First-principles data

CaAl₂O₄ (space group P2₁/m, monoclinic), Na substituting for Al (NaAl) (site 1 of 2), sublattice concentration 1/8 by rev-vdW-DF2 -> total magnetization of the cell 2 μB, largest atomic spin magnetic moment 0.403 μB
stannite-type Cu₂ZnSnSe₄, Li substituting for Sn (LiSn), sublattice concentration 1/4 by MACE-MPA-0 (machine-learned potential) -> substitution energy E_sub -0.17 eV
MgO₂ (space group Pa-3, cubic), Se substituting for O (SeO), sublattice concentration 1/32 by SevenNet-l3i5 (machine-learned potential) -> substitution energy E_sub 2.65 eV
Li2CaHfF8 (space group I-4), Zn substituting for Li (site 2 of 2), 1 in 4 by r²SCAN -> total magnetization of the cell 1 μB, largest atomic spin magnetic moment 0.277 μB
AlB2-type CrB₂ by BLYP+SOC -> density of electronic states g(E) within roughly 0.2 eV on either side of the Fermi level 0.865 states/eV per atom, largest atomic spin magnetic moment 0.818 μB, max. abs. orbital moment on a single atom 0.015 μB [measured: ordered moment = 0.5 μB (for Cr, in a cycloidal order, by neutron scattering, on a very thin sample)]
Ti₂Ni₂InSb (space group I-42d, tetragonal) by r2SCAN+rVV10 -> calculated band gap 0.53 eV
Sr₅Sn₂, (001) thin film, thickness: approx. 8 Å by GGA-PBEsol -> density of electronic states g(E) within roughly 0.2 eV on either side of the Fermi level 0.717 states/eV per atom
TiIrPdCu (space group F-43m, cubic), (110) surface, d_slab = 6.4 Å by rev-vdW-DF2 -> calculated band gap 0.00 eV